Computed values

| formula | space group | experiment | theory | result |
|---|---|---|---|---|
| barium hafnium tin oxide (Ba₇HfSn₆O₂₁) | R3̄, rhombohedral | - | DD-r2SCANH with spin-orbit coupling | theoretical band gap 4.50 eV |
| BaGaO(BO3) | P-6 | - | r²SCAN | formation energy -2.62 eV per atom |
| BiTe | P-3m1 | formation enthalpy -34 kJ/mol (298 K, EMF of concentration cells) | r2SCAN+rVV10 | formation energy -0.23 eV per atom |
| ZrTa₂Tc₂Ru intermetallic | Cmmm, orthorhombic | - | r²SCAN | phonon-limited resistivity at 300 K along the best direction in r2SCAN 4.70 μΩ cm; ratio of the highest to the lowest resistivity by direction in r2SCAN 1.51; phonon-limited resistivity at 77 K by Ziman's formula in r2SCAN 0.67 μΩ cm; rise of the phonon-limited resistivity with temperature at 300 K in r2SCAN 0.375 % per K; Drude lifetime of the electrons at 300 K in r2SCAN 35.9 fs; plasma energy in r2SCAN 5.04 eV |